Compound & Space group & System & Theory & Remark & Result & lab value \\
\hline
Hf1 O4 Sn1 & No. 115 & - & PBEsol & - & volume 11 Å³ per atom & - \\
Re1 S1 Te1 & No. 186 & - & PBE+D3(BJ) & - & bulk modulus 58 GPa & - \\
GaP & R-3m & +3.6% biaxial strain in the (0001) plane, other dimensions held & GFN1-xTB (tight binding) & - & energy relative to the unstrained cell 21.22 meV/atom; mean in-plane stress, positive in tension 3.600 GPa & - \\
Ge2Bi2Te5 & Cm & +2.25% uniaxial strain along [100] & PET-MAD-S 1.6 (machine-learned potential) & - & energy relative to the unstrained cell 2.306 meV/atom; uniaxial stress, positive in tension 0.990 GPa & - \\
Ge1 Si1 & No. 160 & under biaxial strain of +1% in the (0001) plane & GW (G0W0 from PBE) & - & calculated band gap 0.8 eV & Si0.5Ge0.5 (alloy, amorphous): optical gap 1.45 eV (film, hydrogenated a-Si,Ge:H, about 50 at.% Ge, glow discharge, Tauc plot) \\
Bi1 Li2 Nb1 O6 & No. 148 & - & PBE & - & hole mass (harmonic mean over directions) 2.251 m_e & - \\
Mn1 S2 & No. 205 & - & r2SCAN & - & density of states within about 0.4 eV of the Fermi level 0.310 states/eV per atom; spin polarisation near the Fermi level -95.82 %; largest spin moment on one atom 1.151 μB & Mn1 S2 (pyrite, Pa-3): ordered moment 5 μB (for Mn) \\
Co1 Mn1 Pd1 & No. 107 & - & r2SCAN & - & net magnetic moment 0.0 μB per atom & - \\
Ti4NbN5 & C2/m & -1% biaxial strain in the (010) plane & LAK & - & density of states within about 0.2 eV of the Fermi level 0.399 states/eV per atom & - \\
Ge3 N8 Si3 & No. 174 & - & HSE06@PBE & - & calculated smallest direct gap 4.481 eV & - \\
gray selenium (Se) & - & - & PBEsol & - & elastic constant C33 103.2 GPa; elastic constant C44 38.42 GPa; Poisson's ratio (Hill average) 0.224; longitudinal speed of sound in a polycrystal 3.191 km/s; transverse speed of sound in a polycrystal 1.904 km/s; elastic Debye temperature 217.4 K & C33 76.1 GPa (trigonal, single crystal, 298 K), C44 18.3 GPa (single crystal), Poisson's ratio 0.27 (from measured elastic constants, ultrasonic), longitudinal speed of sound 3350 m/s (293 K), Debye temperature 151.9 K (hexagonal, from elastic constants, from measured room-temperature elastic constants); Se (amorphous): transverse speed of sound 0.96 km/s (290 K) \\
Mo1 Re1 S3 Se1 & No. 156 & ε_[1-100] = +3%, uniaxial & r2SCAN & - & density of states within about 0.2 eV of the Fermi level 0.485 states/eV per atom & - \\
TaNbC2 & P3m1 & on the lattice of TaNbN2 & PBEsol & - & density of states within about 0.2 eV of the Fermi level 0.648 states/eV per atom; mean Fermi velocity 3.971 10⁵ m/s & - \\
Au1 Lu1 Sn1 & No. 186 & 1.5 GPa & PBEsol & - & volume 22 Å³ per atom & Au1 Lu1 Sn1 (F-43m) at ambient pressure: volume 23.58 Å³/atom (diffraction) \\
B1 In5 N6 & No. 156 & - & HSE06 & - & calculated band gap 0.8 eV & - \\
O4 Sn3 Zn1 & - & atomically thin sheet & PBEsol & doubtful & ionization potential 5.4 eV & - \\
Bi1 Cu2 O4 Sb1 & No. 11 & - & PBE+D3(BJ) & - & density 7.652 g/cm³; mean distance to the nearest neighbour 2.057 Å; lattice constant a 5.281 Å; lattice constant b 3.560 Å; lattice constant c 12.05 Å; β of the conventional cell 90.64 ° & - \\
TiSSe & - & sheet & PBEsol & - & formation energy -1.1 eV per atom & - \\
Au1 Ga1 & No. 156 & - & PBE & - & density of states within about 0.4 eV of the Fermi level 0.320 states/eV per atom & - \\
O2 Ti1 & No. 20 & - & PBE & - & formation energy -3.0 eV per atom & O2 Ti1 (O2 Ti1 type): formation enthalpy -945 kJ/mol \\
Sc2InAlN4 & P3m1 & - & PET-OMAD-S (machine-learned potential) & - & volume 13 Å³ per atom & - \\
Ge1 Mg2 O6 Si1 & No. 146 & - & r2SCAN & - & hole mass (harmonic mean over directions) 2.186 m_e & - \\
ScAlN2 & R-3m & - & rev-vdW-DF2 & - & mean electron effective mass 0.37 electron masses & - \\
N8 Nb7 Zr1 & No. 12 & - & PET-OMAD-S (machine-learned potential) & - & bulk modulus 290 GPa & - \\
C1 Li2 Ni3 & No. 212 & - & PBE & - & volume 10 Å³ per atom & - \\
β-cristobalite SiO2 & No. 227 & ε_[001] = +1.2%, uniaxial & PBE+D3(BJ) & - & volume 18 Å³ per atom & unstrained SiO2 (Fd-3m): volume 15.04 Å³/atom (diffraction) \\
B2 ErZn & - & - & PBEsol & - & density of states within about 0.2 eV of the Fermi level 2.349 states/eV per atom; mean Fermi velocity 1.238 10⁵ m/s; spin polarisation near the Fermi level -74.91 %; largest spin moment on one atom 2.435 μB & - \\
O1 Pb6 & No. 163 & - & MACE-MPA-0 (machine-learned potential) & - & volume 28 Å³ per atom & - \\
Tl9Sb2AsS9 & P3m1 & +3% biaxial strain in the (11-20) plane, other dimensions held & PBE & - & mean distance to the nearest neighbour 2.679 Å; shortest distance from As to its first shell of neighbours 2.288 Å; longest distance from As to its first shell of neighbours 2.293 Å & - \\
Cu1 S1 & No. 186 & 12 GPa & PET-MAD-S 1.6 (machine-learned potential) & - & volume 16 Å³ per atom & Cu1 S1 (P63/mmc) at ambient pressure: volume 16.82 Å³/atom (55 K, diffraction) \\
Ca1 Mn1 O8 Si3 & No. 7 & - & PBE+U & - & lattice constant a 8.243 Å; lattice constant b 5.103 Å; lattice constant c 11.97 Å; β of the conventional cell 132.7 ° & - \\
willemite-II Si3N4 & - & - & PBEsol & - & energy relative to the P63/m structure 84.12 meV/atom & - \\